Within PET-MAD-S 1.6 (machine-learned potential), GaAl4As3Sb2 (space group I-4m2) is found to have a lowest zone-centre optic mode frequency (negative when imaginary) of 56.25 cm⁻¹. ReFe$_{2}$Al$_{3}$ (space group P2/m) was studied in PBEsol, where its calculated band-gap energy equals 0.00 eV. The point defect $\mathrm{Zn_{Ag}}$ (site 1 of 4) in silver chloride (AgCl) (space group R3m) (1 out of 16) was studied in MS0, where its calculated maximum gap around the Fermi energy equals 1.406 eV and its calculated energy gap between occupied and unoccupied states equals 0.000 eV. As measured, undoped AgCl (Fm-3m) has a band gap of 3.0 eV. Within SevenNet-l3i5 (machine-learned potential), Mn$_{2}$Ru$_{5}$RhGa$_{4}$ (space group Cm) (remark: not the ground state) is found to have a highest Gamma-point phonon wavenumber of the calculated cell of 232.1 cm⁻¹ and a ΔH$_{mix}$ relative to MnRh$_{3}$Ga$_{2}$ (Cmmm) and MnRu$_{3}$Ga$_{2}$ (Cmmm) of -9.830 meV per atom. The (11$\bar{2}$0) surface of LaNiGa (space group P6$_{3}$/mmc) (6.4 Å thick) was studied in HSE06 (remark: doubtful: it includes the strain energy of another functional's geometry), where its surface energy per unit area equals 1.20 J m⁻². TiV$_{5}$Mo$_{2}$ (space group I4/mmm) was studied in HISS, where its V/N equals 14.0 Å3/atom. Lu$_{2}$FeS$_{4}$ (space group Fd$\bar{3}$m) was studied in r²SCAN (remark: doubtful: this method may have relaxed the cell to another structure than the given one), where its average DOS within approximately ±0.4 eV of the Fermi level equals 0.143 states/eV per atom. Within SevenNet-l3i5+D3(BJ) (machine-learned potential), the point defect $\mathrm{Sb_{N}}$ (site 2 of 4) in Ga$_{5}$AlN$_{4}$As$_{2}$ (space group Cm) (1 out of 12) is found to have a substitution energy of 1.92 eV. Within MS0, Sc$_{5}$Sb$_{3}$S (space group P6$_{3}$/mcm) is found to have an average DOS within approximately ±0.4 eV of the Fermi level of 0.658 states/eV per atom. Ba2TlPCl2 (space group P-6m2) was studied in PBEsol, where its electron effective mass m* equals 0.35 m_0. The (0001) surface of Y$_{2}$Pt$_{6}$P (space group R$\bar{3}$m) (17.0 Å thick) was studied in PBEsol, where its surface energy per unit area equals 1.17 J m⁻². Within r²SCAN, the (110) surface of MoCoGa (space group I4mm) (13.7 Å film) is found to have a work function of 4.50 eV. Within r²SCAN, Li substituting for Ga in Nb2GaC MAX phase (space group P63/mmc) (1 in 8) is found to have an average DOS within approximately ±0.4 eV of the Fermi level of 0.394 states/eV per atom. The (10-10) surface of Ca2PbBr6 (space group P-31m) (12.6 Å film) was studied in HSE06, where its E$_{vac}$ − E$_{VBM}$ equals 7.12 eV. Sr$_{2}$Ca$_{6}$IrPd (space group Fm$\bar{3}$m) was studied in HSE06, where its average DOS within approximately ±0.4 eV of the Fermi level equals 0.602 states/eV per atom. A neutral Te_Cu center (site 2 of 3) in Cu6NbWTe8 (space group P-4m2) (32 atoms/cell) was studied in r²SCAN, where its average outward breathing displacement of the defect's nearest neighbours equals 0.542 angstrom and its maximum host-atom displacement equals 0.544 angstrom. Within HSE06, Pd$_{2}$Zn$_{3}$Al$_{2}$ (space group C2/m) is found to have an average DOS within approximately ±0.2 eV of the Fermi level of 0.150 states/eV per atom. Within r²SCAN, the (11$\bar{2}$0) surface of Sc$_{2}$CS (space group P6$_{3}$/mmc) (5.1 Å thick) is found to have an E$_{vac}$ − E$_{VBM}$ of 4.05 eV. Within PBEsol, La4PtCu3 (space group Pmm2) is found to have an average DOS within approximately ±0.4 eV of the Fermi level of 0.946 states/eV per atom, a Voigt–Reuss–Hill shear modulus of 13.31 GPa, a Young's modulus (Voigt–Reuss–Hill average) of 37.14 GPa, a highest Gamma-point phonon wavenumber of the calculated cell of 144.4 cm⁻¹, a Voigt-Reuss-Hill Poisson ratio ν$_{VRH}$ of 0.396 and a speed of sound (longitudinal, polycrystalline) of 3.077 km/s. Within MS2, TiTeSe$_{4}$O$_{12}$ (space group P$\bar{1}$) (remark: doubtful: it includes the strain energy of another functional's geometry) is found to have a ΔH$_{mix}$ relative to TeSe$_{2}$O$_{6}$ (P21/c) and TiSe$_{2}$O$_{6}$ (P21/c) of 1.766 meV per atom. A neutral Ga-on-In antisite (5-fold site) in Ca2Zn4In3Ga (space group P-4m2) (30-atom cell) was studied in PBEsol, where its average DOS within approximately ±0.4 eV of the Fermi level equals 0.355 states/eV per atom. Within MEAM (force field), Mn2Fe2Co (space group R-3m) is found to have an elastic stiffness constant C$_{44}$ of 38.34 GPa, a Voigt-Reuss-Hill Poisson ratio ν$_{VRH}$ of 0.366, a speed of sound (longitudinal, polycrystalline) of 5.434 km/s, a v$_{t}$ (polycrystal) of 2.499 km/s and a Debye temperature derived from elastic moduli of 367.1 K. The point defect $\mathrm{V_{O}}^{0}$ (site 3 of 3) in Sr$_{3}$IrO$_{6}$ (space group P2$_{1}$/c) (vs. pure elements, 40 atoms/cell) was studied in HSE06 (remark: not the ground state; doubtful: it includes the strain energy of another functional's geometry), where its formation enthalpy equals 2.79 eV. IrNiSn$_{4}$ (space group P4/mmm) was studied in r²SCAN+rVV10, where its V/N equals 20.5 Å3/atom. Within PBEsol, the (110) surface of Mn$_{2}$Sn$_{3}$O$_{8}$ (space group C2/m) (10.5 Å thick) is found to have a surface energy per unit area of 0.99 J m⁻². The point defect $\mathrm{Se_{Sb}}$ (site 2 of 2) in Ga$_{6}$P$_{3}$AsSb$_{2}$ (space group P3m1) (1 out of 6) was studied in PBEsol, where its calculated energy gap between occupied and unoccupied states equals 0.000 eV. The point defect $\mathrm{V_{K}}^{0}$ (11-fold site) in K$_{7}$NbAs$_{4}$ (space group Pmn2$_{1}$) (24 atoms per supercell) was studied in r²SCAN+D3(BJ), where its total spin magnetic moment of the cell equals 1 μ_B and its maximum local spin moment equals 0.108 μ_B. The (100) surface of CaPt$_{2}$GeSi (space group P4/nmm) (6.4 Å thick) was studied in HSE06, where its calculated band-gap energy equals 0.00 eV. Within HSE06, the (110) surface of CoPtNi$_{2}$Al$_{2}$ (space group P4mm) (6.0 Å thick) is found to have an average DOS within approximately ±0.2 eV of the Fermi level of 0.247 states/eV per atom, a spin polarization near the Fermi level of 17.64 % and a maximum local spin moment of 1.940 μ_B. NbPt$_{3}$S$_{8}$ (space group P$\bar{3}$m1) was studied in HSE06+D3(BJ), where its E$_{f}$ equals -0.58 eV atom⁻¹. Au$_{4}$In$_{10}$Bi (space group P$\bar{1}$) was studied in r²SCAN+SOC, where its average DOS within approximately ±0.4 eV of the Fermi level equals 0.341 states/eV per atom. Within LDA, the point defect $\mathrm{B_{C}}$ (site 3 of 3) in Si$_{3}$C (space group R3) (1 out of 12) (remark: doubtful) is found to have a total spin magnetic moment of the cell of 0.012 μ_B and a maximum local spin moment of 0.001 μ_B.